Calculated properties

## CsAu (space group Pm-3m)
PET-OMAD-S (machine-learned potential) results
remark: without LO-TO splitting
maximum zone-center phonon frequency (no LO-TO splitting): 60 cm^-1

## MgTa2O6 (space group P42/mnm), at 12 GPa
DFT-PBEsol results
remark: without LO-TO splitting
maximum zone-center phonon frequency (no LO-TO splitting): 930 cm^-1

## tetragonal barium titanate
DFT-PBEsol results
remark: without LO-TO splitting
maximum zone-center phonon frequency (no LO-TO splitting): 519 cm^-1
experiment: highest zone-centre phonon = 515 cm⁻¹ (single crystal, Raman)

## Ce2ZrS6 (space group P-3m1)
DFT-PBEsol results
remark: without LO-TO splitting
maximum zone-center phonon frequency (no LO-TO splitting): 293 cm^-1

## α-Ga2O3 (space group R-3c), -1.2% biaxial strain in the (0001) plane
DFT-r2SCAN results
remark: without LO-TO splitting
maximum zone-center phonon frequency (no LO-TO splitting): 716 cm^-1
experiment: Ga2O3 (corundum, R-3c): highest zone-centre phonon = 686.7 cm⁻¹ (film, Raman scattering)

## rhombohedral ScAuF$_4$ (space group R$\bar{3}$m)
SevenNet-l3i5 (machine-learned potential) results
remark: without LO-TO splitting
maximum zone-center phonon frequency (no LO-TO splitting): 477 cm^-1

## zinc telluride
DFT-r2SCAN results
remark: without LO-TO splitting
maximum zone-center phonon frequency (no LO-TO splitting): 176 cm^-1
experiment: highest zone-centre phonon = 177 cm⁻¹ (zinc blende, single crystal, 300 K, off-resonance Raman)

## titanium nitride, ε$_{biax}$ = -4.5% in the (001) plane, all other strains zero
PET-OMAD-S (machine-learned potential) results
remark: without LO-TO splitting
maximum zone-center phonon frequency (no LO-TO splitting): 677 cm^-1